DFT results

Task: estimate the MACE-MPA-0 (machine-learned potential) result for LaAl2GaO6 (space group R3) (remark: without LO-TO splitting).
Answer: highest optical phonon frequency at Γ 713 cm⁻¹

Task: estimate the MACE-MPA-0 (machine-learned potential) result for HfZr3S8 (space group C222) (remark: without LO-TO splitting).
Answer: highest optical phonon frequency at Γ 355 cm⁻¹

Task: estimate the PET-MAD-S 1.6 (machine-learned potential) result for cubic CsO4Cl (space group F-43m) (+1.6% biaxial strain in the (001) plane) (remark: without LO-TO splitting).
Answer: highest optical phonon frequency at Γ 1078 cm⁻¹

Task: estimate the PET-MAD-S 1.6 (machine-learned potential) result for Sc₂InGa₂N₅ (space group R3̄m) (remark: without LO-TO splitting).
Answer: highest optical phonon frequency at Γ 688 cm⁻¹

Task: estimate the PET-OMat-S (machine-learned potential) result for Ba₂Pd₄PGe₃ (space group P4mm) (remark: without LO-TO splitting).
Answer: highest optical phonon frequency at Γ 252 cm⁻¹

Task: estimate the PBEsol result for KNbO3 (space group Pm-3m) (+0.75% biaxial strain in the (001) plane) (remark: without LO-TO splitting).
Answer: highest optical phonon frequency at Γ 487 cm⁻¹
When unstrained KNbO3 (cubic, Pm-3m) is measured, the highest zone-centre phonon is 826 cm⁻¹ (710 K, LO3 mode, IR reflectance).

Q: What does MACE-MPA-0 (machine-learned potential) give for LuNbO4 (space group P21) (remark: without LO-TO splitting)?
A: The highest optical phonon frequency at Γ is 733 cm⁻¹.

Q: What does PBEsol give for TiSiO4 (space group I41md) (remark: without LO-TO splitting)?
A: The highest optical phonon frequency at Γ is 874 cm⁻¹.

Q: What does PBEsol give for NaCu₄Se₃ (space group P4/mmm) (remark: without LO-TO splitting)?
A: The highest optical phonon frequency at Γ is 204 cm⁻¹.

Q: What does GFN1-xTB (tight binding) give for wurtzite GaAs (space group P6₃mc) (ε_biax = -1.5% in the (0001) plane) (remark: without LO-TO splitting)?
A: The highest optical phonon frequency at Γ is 229 cm⁻¹.
Experimentally, GaAs (P63mc) has a highest zone-centre phonon of 267 cm⁻¹ (nanostructure, Raman scattering at room temperature).

Task: estimate the PBEsol result for IrSbSe (space group Pca21) (on the lattice of IrSbS) (remark: without LO-TO splitting).
Answer: highest optical phonon frequency at Γ 272 cm⁻¹

Q: What does SevenNet-0 (machine-learned potential) give for NaLaTi₂O₆ (space group I4̄2m) (remark: without LO-TO splitting)?
A: The highest optical phonon frequency at Γ is 779 cm⁻¹.

Q: What does PBEsol give for Li₂GeMoO₆ (space group R3̄) (+3% shear, axes [112̄0] and [11̄00]) (remark: without LO-TO splitting)?
A: The highest optical phonon frequency at Γ is 859 cm⁻¹.

Q: What does PBE give for RbZn2AsS (space group I-4m2) (remark: without LO-TO splitting)?
A: The highest optical phonon frequency at Γ is 319 cm⁻¹.

Task: estimate the PET-OMat-S (machine-learned potential) result for MgSnN₂ (space group P3m1) (remark: without LO-TO splitting).
Answer: highest optical phonon frequency at Γ 630 cm⁻¹

Task: estimate the SevenNet-0 (machine-learned potential) result for MgHf₂O₅ (space group Cmcm) (remark: without LO-TO splitting).
Answer: highest optical phonon frequency at Γ 689 cm⁻¹